First-principles data

When chalcopyrite CuInS2(110) surface (7.9-Å-thick slab) is calculated with PBE, the electron affinity χ is 4.4 eV. In the lab, CuInS2 (chalcopyrite, I-42d) shows an electron affinity of 4.04 eV.
When FeB-type TiSi(010) surface (5.4-Å-thick slab) is calculated with PBE, the calculated band-gap energy is 0.0 eV. As measured, bulk TiSi (Pnma) has a band gap of 0 eV (metallic, no gap).
When N substituting for C (site 2 of 8) in GeSi7C8 (space group R3m) (4.17% N) is calculated with PBE (remark: doubtful), the calculated widest gap in the density of states around EF is 1.298 eV.
We ran LDA on a neutral Se vacancy in a sheet of Ge2SSe (32-atom cell) (remark: doubtful) and found that its ionization potential (IP) is 4.7 eV.
We ran RPBE on a free-standing 2D crystal of orthorhombic GeSe (3L) and found that its ionization potential (IP) is 4.4 eV. Experimentally, GeSe (orthorhombic (GeS-type, Pnma)) has an ionisation energy of 5.47 eV (photoemission).
When Sn substituting for Ta (5-fold site) in TaNbO5 (space group Pmm2) (1 in 4) is calculated with PBE, the unit-cell edge length a is 3.867 Å, the cell length b is 7.469 Å, the lattice parameter c is 6.227 Å, the average distance from the dopant site to its 5 nearest neighbors is 2.050 Å and the change in average atomic volume is 1.200 %.
When Bi substituting for Ge (Bi_{Ge}) in orthorhombic Ta2W3Ge2Si8 (space group Fmm2) (x_Bi = 16.7%) is calculated with r²SCAN, the DOS within ~0.4 eV of EF is 0.239 states/eV per atom.
We ran optB88-vdW on a neutral Se vacancy defect (v_{Se}) in trigonal Mg2Zn2S3Se (space group P3m1) (32-atom host supercell, chemical potentials taken from the elemental phases) (remark: doubtful: it includes the strain energy of another functional's geometry) and found that its E_form is 3.3 eV.
When rhombohedral GeSb2Se4 (space group R3m) is calculated with rev-vdW-DF2 (remark: doubtful: the gap is so narrow that the bands may be inverted), the effective mass of electrons is 0.16 m_0.
We ran PBE0@PBE on monoclinic Pb5Se3Te2(100) surface (space group C2/m) (6.4-Å-thick slab) and found that its ionization potential (IP) is 5.4 eV.
We ran r²SCAN on L10 NiMn (space group P4/mmm) and found that its DOS within ~0.4 eV of EF is 0.411 states/eV per atom, its spin polarization ratio near the Fermi energy is -26.93 % and its largest atomic spin magnetic moment is 3.819 μB.
When monoclinic Cd3ZnSeSTe2 (space group Cm) is calculated with r²SCAN, the speed of sound (shear waves, polycrystal) is 1.774 km s⁻¹ and the Debye temperature from elastic constants is 192.6 K.
We ran PET-OMat-S (machine-learned potential) on a neutral Fe vacancy in FeCo3 (space group P4/mmm) (32-atom cell, Co-rich) and found that its E_form is 1.8 eV.
We ran PBEsol on monoclinic Si4Sn3Ge (space group Pm) and found that its ρ is 4.410 g/cm³, its nearest-neighbor distance averaged over all atoms is 2.470 Å, its unit-cell edge length a is 7.209 Å, its cell length b is 4.163 Å, its lattice parameter c is 13.79 Å and its β angle of the conventional unit cell is 100.0 °.
When the (11-20) surface of NaLiAl2S4 (space group P3m1) (9.6 Å film) is calculated with PBE, the surface formation energy is 0.0 J/m².
When a (0001)-cut slab of Si3N4 (approximately 7 Å thick, with As on the outermost N sites) is calculated with HSE06@PBE, the calculated band-gap energy is 1.9 eV.
When the (0001) surface of MoPb2 (space group P6222) (10.1 Å film) is calculated with PBE (remark: doubtful: it includes the strain energy of another functional's geometry), the surface formation energy is 0.6 J/m².
We ran PBE on scheelite CaWO4 and found that its ρ is 5.875 g/cm³, its nearest-neighbor distance averaged over all atoms is 1.919 Å, its unit-cell edge length a is 5.315 Å, its lattice parameter c is 11.52 Å and its average distance between W and its 4 nearest neighbours is 1.809 Å. In the lab, CaWO4 (I41/a) shows a density of 6.062 g/cm³ (293 K) and a = 5.24, c = 11.38 Å (scheelite).
When monoclinic W3MoSTe7 (space group Pm) is calculated with PBE+D3(BJ), the unit-cell edge length a is 6.170 Å, the cell length b is 3.432 Å, the lattice parameter c is 13.37 Å, the ρ is 9.233 g/cm³, the nearest-neighbor distance averaged over all atoms is 2.677 Å and the β angle of the conventional unit cell is 92.25 °.
We ran RPBE on Te substituting for S in pyrite-type PdS2 (space group Pa-3) (1 in 16) and found that its DOS within ~0.4 eV of EF is 0.578 states/eV per atom.
When C substituting for As (C_{As}) in a sheet of BAs (1 out of 16) is calculated with PBE (remark: doubtful: it includes the strain energy of another functional's geometry), the energy of substitution is 0.4 eV.
When trigonal Sn2S3Te (space group P3m1) is calculated with r2SCAN+D3(BJ) (remark: doubtful), the DOS within ~0.4 eV of EF is 0.194 states/eV per atom.
When rhombohedral Hg2Mg3S4Se (space group R3m) is calculated with RPBE, the calculated band-gap energy is 0.4 eV.
When Y substituting for Ca in CaB3C3 (space group R3m) (1 in 4) is calculated with PBEsol, the DOS within ~0.4 eV of EF is 0.281 states/eV per atom.
We ran PBEsol on monoclinic CdGaAlTe4 (space group C2) and found that its unit-cell edge length a is 8.631 Å, its cell length b is 11.83 Å, its lattice parameter c is 6.106 Å, its ρ is 5.417 g/cm³, its nearest-neighbor distance averaged over all atoms is 2.658 Å and its average distance between Cd and its 4 nearest neighbours is 2.802 Å.
We ran r2SCAN+D3(BJ) on a free-standing 2D crystal of orthorhombic AgNO2 (space group Imm2) (layer number N = 1) and found that its nearest-neighbor distance averaged over all atoms is 1.464 Å, its thickness t measured between outermost atomic centres is 2.122 Å, its unit-cell edge length a is 3.107 Å and its cell length b is 4.878 Å.
We ran PBEsol0 on Al3Ga2As3Sb2 (space group R3m) and found that its calculated band-gap energy is 1.1 eV.
When the (10-10) surface of InAl2 (space group P-3m1) (15.9 Å film) is calculated with PBE+D3(BJ) (remark: doubtful: it includes the strain energy of another functional's geometry), the surface formation energy is 0.5 J/m².
We ran rVV10 on a sheet of NbMoS4 (space group Cm) (2 layers) and found that its cleavage energy is 0.5 J/m².
When InAlO3 (space group R32) is calculated with PBE, the G_VRH is 84.42 GPa, the Hill-averaged Young's modulus is 220.1 GPa, the C11 is 331.1 GPa, the C12 is 157.4 GPa, the C13 is 108.7 GPa and the C33 is 285.0 GPa.
When tetragonal In3GaTe4 (space group I-42m) is calculated with PBEsol, the mean atomic volume is 30 Å3/atom.
When a free-standing 2D crystal of trigonal SnSTe (space group P3m1) (3L) is calculated with LDA, the calculated band-gap energy is 0.0 eV.